Crystal, Symmetry, System, experimental value, Theory, Result
magnesium zinc oxide MgZnO2, P3m1, "(0001) biaxial strain, ε = -0.75%", Mg0.5Zn0.5O (alloy): band gap = 4.5 eV (film), DFT (PBEsol), calculated band gap 1.73 eV
sodium lithium selenide NaLiSe, F-43m, -, -, r2SCAN meta-GGA, calculated band gap 3.15 eV
Zr3CN2, I4/mmm, -, -, r2SCAN meta-GGA, ab-plane ρ × λ 8.790 10⁻¹⁶ Ω m²; ρλ along the c-axis 17.23 10⁻¹⁶ Ω m²; Poisson's ratio (Voigt–Reuss–Hill average) 0.217; polycrystalline longitudinal elastic wave velocity vl 8.330 km/s; polycrystalline shear wave velocity 5.007 km/s; Debye characteristic temperature from elastic data 712.4 K
AlB2-type NbB2, -, -1% [11-20] uniaxial strain, -, r2SCAN meta-GGA, mean atomic volume 9.2 Å3/atom
AlBNP, P3m1, +0.8% biaxial strain in the (0001) plane, -, DFT (PBE), E(ε) − E(0) 1.846 meV per atom; average of the two in-plane principal stresses (tension taken as positive) 3.256 GPa
cubic Li2S, -, -, volume = 15.62 Å³/atom (diffraction), PET-MAD-S 1.6 (machine-learned potential), mean atomic volume 15.3 Å3/atom
titanium molybdenum nitride TiMoN, I4_1md, -, -, DFT (PBEsol), mean atomic volume 11.8 Å3/atom
NaCl-type CsF, -, at 2 GPa, -, HSE06@PBE, calculated lowest direct band-gap energy E_dir 7.568 eV